{"formula": "wurtzite InAs", "sg": "P63mc", "case": "-1.5% biaxial strain in the (0001) plane", "xc": "revPBE", "calculated electronic band gap [eV]": 0.00, "experimental value": "InAs (wurtzite, P63mc): band gap = 0.48 eV (nanostructure, 10 K, polarized photocurrent spectroscopy)"}
{"formula": "lead chloride", "sg": "#225", "case": "+3% axial strain along [110] at fixed cross-section", "xc": "GW (G0W0 from PBEsol)", "calculated electronic band gap [eV]": 4.47, "experimental value": "PbCl2 (Pnma): band gap = 4.86 eV (probably a direct gap, at an unstated temperature, from optical spectra, on microcrystals embedded in NaCl)"}
{"formula": "SnSiC2", "sg": "P3m1", "case": "on the lattice of PbSiC2", "xc": "PBE0", "calculated electronic band gap [eV]": 2.65}
{"formula": "ordered Mg0.75Zn0.25Te", "sg": "#215", "case": "biaxially strained by -1% in the (111) plane", "xc": "WC", "calculated electronic band gap [eV]": 1.69}
{"formula": "strontium stannate", "sg": "#148", "case": "constrained to the CdSnO3 lattice", "xc": "HSE06@PBE", "calculated electronic band gap [eV]": 4.99, "experimental value": "unstrained SrSnO3 (Pnma): band gap = 3.88 eV (powder, optical absorption edge)"}
{"formula": "Hg2SbI", "sg": "#156", "case": "constrained to the Hg2AsI lattice", "xc": "DFT (PBEsol)", "calculated electronic band gap [eV]": 0.00}
{"formula": "Ca3SiO", "sg": "#74", "case": "biaxially strained by -1% in the (001) plane", "xc": "DFT (PBE)", "remark": "doubtful: the gap is so narrow that the bands may be crossed or inverted", "calculated electronic band gap [eV]": 0.11, "experimental value": "unstrained Ca3SiO (Imma): band gap = 0.87 eV (powder, diffuse reflectance)"}
{"formula": "ordered Si0.5Ge0.5", "sg": "#119", "xc": "HSE06@PBE", "calculated electronic band gap [eV]": 1.03, "experimental value": "Si0.5Ge0.5 (alloy, amorphous): optical gap = 1.45 eV (film, hydrogenated a-Si,Ge:H, about 50 at.% Ge, glow discharge, Tauc plot)"}
{"formula": "BAl2P2As", "sg": "#44", "xc": "HSE06@PBE", "calculated electronic band gap [eV]": 1.61}
{"formula": "trigonal Ge2Bi2Te5", "xc": "DFT-LDA", "calculated electronic band gap [eV]": 0.34}
{"formula": "molybdenum triselenide", "sg": "#11", "xc": "HSE06 hybrid DFT", "remark": "doubtful: the step to a band edge, which was taken from another method's bands, may not hold here", "calculated electronic band gap [eV]": 0.53}
{"formula": "AlB3N4", "sg": "#44", "case": "at 4.5 GPa", "xc": "HSE06@PBE", "calculated electronic band gap [eV]": 3.51}
{"formula": "HfZrCN", "sg": "R3m", "xc": "rev-vdW-DF2", "calculated electronic band gap [eV]": 0.00}
{"formula": "AlYO3", "sg": "#156", "xc": "GW (G0W0 from PBE)", "calculated electronic band gap [eV]": 4.67}
{"formula": "Hg3S2Te", "sg": "C2", "case": "+3.6% biaxial strain in the (100) plane", "xc": "HSE06 hybrid DFT", "calculated electronic band gap [eV]": 1.24}
{"formula": "delafossite ScCuO2", "sg": "R-3m", "case": "at 6 GPa", "xc": "r2SCANh", "calculated electronic band gap [eV]": 3.28, "experimental value": "ScCuO2 (3-layer polytype, R-3m) at ambient pressure: optical gap = 3.88 eV (powder, UV-vis absorption spectra)"}